compound  symmetry  system  observed  method  remark  result
ZnIn2SnO6  R3  -  -  MACE-MPA-0 (machine-learned potential)  -  V/N 13 Å³ per atom
Y2CoMoO6  R-3  -  -  r²SCAN-L  not the ground state  computed energy band gap 0.0 eV
C18H16S2  P21/c  at 4.5 GPa  -  optB88-vdW  -  computed smallest direct gap 2.470 eV
Be2Ag4SiGeSe8  Amm2  -  -  r²SCAN  -  m<sub>e</sub>* 0.15 mₑ
Co<sub>2</sub>MgSi (cobalt magnesium silicide)  Fm-3m, No. 225  -  -  HSEsol  -  computed energy band gap 0.0 eV
Hf-Pt-Ni-Al compound HfPtNi<sub>2</sub>Al<sub>4</sub>  R3m, No. 160  -  -  r²SCAN  -  E<sub>form</sub> -0.6 eV/atom
Cd6S2Se3Te  Cm  +1.6% biaxial strain in the (001) plane  -  HSE06  -  computed energy band gap 1.3 eV
Nb-Mo-Cu-Al compound NbMoCu<sub>3</sub>Al<sub>3</sub>  Pmm2, No. 25  +1.2% strain applied along the [001] axis  -  r²SCAN  -  maximum distance from Al to its first-shell neighbors 3.039 angstrom; average lateral strain -0.392 %
Ir-Ga-Al compound Ir<sub>5</sub>GaAl<sub>4</sub>  P4/mmm, No. 123  applied [110]–[001] shear of +3%  -  HSE06  -  computed energy band gap 0.0 eV
Ta3ReS6Se2  Imm2  -3% biaxial strain in the (010) plane  -  optB88-vdW  -  DOS within ~0.4 eV of E<sub>F</sub> 0.360 states/eV per atom
HgB<sub>2</sub>C<sub>8</sub>N<sub>8</sub>  P-3m1, No. 164  under 1.5 GPa  -  HSE06+BSE  -  E<sub>b</sub>^exc of the direct-exciton ground state 1.770 eV; energy of the lowest optically active exciton 5.511 eV; refractive index at 589 nm including excitonic effects 1.669
Pb4SSeTe2  C2  -  -  HSE06  -  E<sub>form</sub> -0.5 eV/atom
Hf5TaNbC3  P3m1  -  -  r²SCAN  -  DOS within ~0.2 eV of E<sub>F</sub> 0.520 states/eV per atom
Pb<sub>2</sub>HgSnS<sub>4</sub> (lead mercury tin sulfide)  Pmm2, No. 25  -  -  PBEsol  doubtful  real refractive index (589 nm) 4.324
Fe<sub>5</sub>Ni<sub>4</sub>Si<sub>3</sub> (iron nickel silicide)  Imm2, No. 44  Imm2 ordering, 50% unlike pairs  -  HSE06  doubtful: it includes the strain energy of another functional's geometry  E − E(Imm2 order, 67% unlike pairs) 122.4 meV/atom
thortveitite (Sc<sub>2</sub>Si<sub>2</sub>O<sub>7</sub>)  -  under 10 GPa  -  r²SCAN  -  computed energy band gap 5.2 eV
NbSn2  Fddd  at 2 GPa  NbSn2 (Fddd) at ambient pressure: volume 22.12 Å³/atom (diffraction)  PBEsol  -  V/N 22 Å³ per atom
Ir<sub>4</sub>Zn<sub>3</sub>Si (iridium zinc silicide)  I4/mmm, No. 139  -  -  optB88-vdW  -  DOS within ~0.2 eV of E<sub>F</sub> 0.251 states/eV per atom
Sr<sub>3</sub>PbTi<sub>2</sub>O<sub>9</sub> (strontium lead titanium oxide)  P-3m1, No. 164  -  -  PBEsol  -  computed energy band gap 2.4 eV
ZrMoNi<sub>2</sub>Si<sub>4</sub> (zirconium molybdenum nickel silicide)  P4mm, No. 99  -  -  HSE06  doubtful: it includes the strain energy of another functional's geometry  E<sub>form</sub> -0.6 eV/atom
BeLi<sub>2</sub>SiTe<sub>4</sub>  I-42m, No. 121  -  -  r²SCAN  doubtful  directionally averaged hole effective mass (harmonic mean) 0.804 mₑ
LiCuSe (lithium copper selenide)  P6<sub>3</sub>/mmc, No. 194  -  -  LDA  doubtful: it relaxed to a cell whose proportions differ from the given one's by over 8%  incompressibility 59 GPa
InGaZnO<sub>4</sub> (indium gallium zinc oxide)  R3m, No. 160  under biaxial strain of +1.5% in the (10-10) plane  unstrained InGaZnO4 (R-3m): band gap 3.5 eV (single crystal)  HSE06  -  computed energy band gap 2.9 eV
Mo<sub>3</sub>C (molybdenum carbide)  Pnma, No. 62  -  -  r²SCAN  -  E<sub>form</sub> 0.0 eV/atom
VAl<sub>2</sub>Mo<sub>2</sub>C<sub>5</sub> (vanadium aluminum molybdenum carbide)  R3m, No. 160  -  -  SevenNet-0 (machine-learned potential)  -  wavenumber of the lowest-lying optical phonon at the Brillouin zone centre (negative if imaginary) -81.44 1/cm
Hf<sub>4</sub>WN<sub>4</sub> (hafnium tungsten nitride)  I4/m, No. 87  under biaxial strain of +1.2% in the (100) plane  -  r²SCAN  -  computed energy band gap 0.0 eV
wurtzite ZnSe  P6<sub>3</sub>mc, No. 186  -  band gap 2.8 eV (wurtzite, 300 K, direct)  HSE06  -  computed energy band gap 2.5 eV
SeOH<sub>2</sub>  Pca2<sub>1</sub>, No. 29  -  -  HSE06+D3  -  maximum distance from Se to its first-shell neighbors 1.478 angstrom
Ti-Co compound Ti<sub>2</sub>Co  I4/mmm, No. 139  +2.4% strain applied along the [110] axis  -  HSE06  -  magnetic moment per atom 0.2 Bohr magnetons per atom
Ba2MnP2O8  C2/m  -  -  PBEsol  -  highest spin moment of any atom 4.179 Bohr magnetons
Ti-Co compound Ti<sub>3</sub>Co<sub>7</sub>  C2/m, No. 12  under 10 GPa  -  PBEsol  -  DOS within ~0.2 eV of E<sub>F</sub> 1.029 states/eV per atom
Mg3CdGeO6  R3m  -  -  r²SCAN  -  DOS within ~0.4 eV of E<sub>F</sub> 0.271 states/eV per atom